First-principles data

- W<sub>2</sub>V<sub>2</sub>S<sub>5</sub>Se<sub>3</sub> (P3m1), Sb<sub>W</sub> defect (site 2 of 2), 1 of 6 replaced: GAM density of states within about 0.4 eV of the Fermi level 0.302 states/eV per atom, spin polarisation near the Fermi level 8.73 %, net spin moment of the cell 6.071 μB, largest spin moment on one atom 1.321 μB
- Cs<sub>2</sub>NiPdC<sub>4</sub>N<sub>4</sub>Br<sub>2</sub> (I4/mmm): DFT-PBEsol net moment 0.14 μB/atom
- intermetallic Mg<sub>2</sub>Eu, slab cut parallel to the (10-10) plane, approximately 11 Å thick, with Ca on the outermost Eu sites: BEEF-vdW density of states within about 0.2 eV of the Fermi level 0.952 states/eV per atom, spin polarisation near the Fermi level 11.80 %, largest spin moment on one atom 6.678 μB
- Be<sub>2</sub>Cl<sub>3</sub>I (Cm), neutral V<sub>Cl</sub> defect (site 1 of 3), 36-atom supercell, elemental reference states: r²SCAN+D3(BJ) defect formation energy 4.48 eV
- tantalum cobalt phosphide TaCo<sub>2</sub>P<sub>2</sub> (P-3m1), Te<sub>P</sub> defect, 1 of 12 replaced: PET-OMAD-S (machine-learned potential) substitution energy 3.13 eV
- intermetallic Y<sub>2</sub>In<sub>3</sub> (Fdd2), Cd<sub>In</sub> defect (11-fold site), 1 of 18 replaced: DFT-r2SCAN lattice constant a 10.79 Å, lattice constant b 15.54 Å, lattice constant c 6.232 Å, mean distance from the doped site to its 11 nearest neighbours 3.257 Å, change in volume per atom -0.141 %
- Cs<sub>2</sub>SnBr<sub>2</sub>Cl<sub>4</sub> (I4/mmm): DD-r²SCANH (remark: doubtful) calculated widest gap near the Fermi level 4.972 eV
- Ti3Pt (Pm-3n), Ca substituting for Ti, 1 in 24: DFT-r2SCAN lattice constant a 5.057 Å, mean distance from the doped site to its 14 nearest neighbours 3.024 Å, change in volume per atom 2.076 %
- yttrium manganese iridium silicide Y<sub>2</sub>MnIr<sub>4</sub>Si<sub>3</sub> (P-4m2), neutral V<sub>Ir</sub> defect (site 1 of 3), 30-atom supercell, elemental reference states: DFT-HSE06 (remark: not the ground state; doubtful: it includes the strain energy of another functional's geometry) defect formation energy 3.09 eV
- copper tantalum antimonide CuTa<sub>2</sub>Sb<sub>3</sub> (P-4m2): optB86b-vdW density of states within about 0.4 eV of the Fermi level 0.530 states/eV per atom
- Sc5CNCl7 (P-1), far pair: HISS density of states within about 0.4 eV of the Fermi level 0.168 states/eV per atom
- SnGe<sub>4</sub>C (I-4m2), (1 0 0) surface, d<sub>slab</sub> = 3.8 Å, hydrogen termination: HISS (remark: doubtful: this k-mesh is coarse for a metal) ionization energy 4.57 eV
- intermetallic CaGa<sub>2</sub>Sn (Pnma), (1 0 0) surface, film 10.7 angstroms in thickness: r²SCAN+D3(BJ) surface energy 0.81 J/m2
- B1 NaH: DFT-PBEsol volume 13.8 Å³/atom; vs experiment: volume 14.53 Å³/atom (diffraction)
- intermetallic Ru<sub>2</sub>IrCuAl<sub>2</sub> (P4/mmm), Au<sub>Ru</sub> defect, 1 of 8 replaced: DFT-r2SCAN density of states within about 0.4 eV of the Fermi level 0.780 states/eV per atom
- Y10Sn3As3 (P-62m), neutral Sn vacancy, 32-atom cell: DFT-r2SCAN density of states within about 0.4 eV of the Fermi level 0.749 states/eV per atom
- hexagonal FeGe (P6/mmm): HSE12s density of states within about 0.2 eV of the Fermi level 0.261 states/eV per atom, spin polarisation near the Fermi level -4.80 %, largest spin moment on one atom 2.908 μB; vs experiment: ordered moment 1.67 μB (hexagonal, for Fe, 4.2 K)
- γ-Ti<sub>3</sub>O<sub>5</sub>: BEEF-vdW density of states within about 0.4 eV of the Fermi level 0.737 states/eV per atom
- V3PO7, (11-20) film, about 8 Å thick (on the ordered crystal's own axes), with Mn for the outermost V: HISS largest spin moment on one atom 4.264 μB
- intermetallic Ti<sub>4</sub>AgAl<sub>5</sub> (P4/mmm), neutral V<sub>Ti</sub> defect (site 2 of 2), 40-atom simulation cell: r²SCAN+SOC density of states within about 0.4 eV of the Fermi level 0.625 states/eV per atom
- Ga<sub>8</sub>P<sub>7</sub>As (P3m1), Al<sub>Ga</sub> defect (site 6 of 8), 1 of 24 replaced: DFT-PBEsol substitution energy -0.31 eV
- intermetallic Sc<sub>3</sub>Pd<sub>2</sub> (R-3), Hf<sub>Sc</sub> defect (10-fold site), 1 of 18 replaced: r²SCAN+SOC substitution energy 0.57 eV
- Cd<sub>5</sub>B<sub>3</sub>O<sub>9</sub>Cl (Cm): M08-HX calculated widest gap near the Fermi level 6.576 eV, calculated gap between filled and empty levels 6.576 eV
- Ti2W5 (R-3m): MACE-MPA-0 (machine-learned potential) shear modulus (Hill average) 104.9 GPa, Young's modulus (Hill average) 278.3 GPa, elastic constant C11 406.2 GPa, elastic constant C12 194.4 GPa, elastic constant C13 207.1 GPa, elastic constant C33 376.9 GPa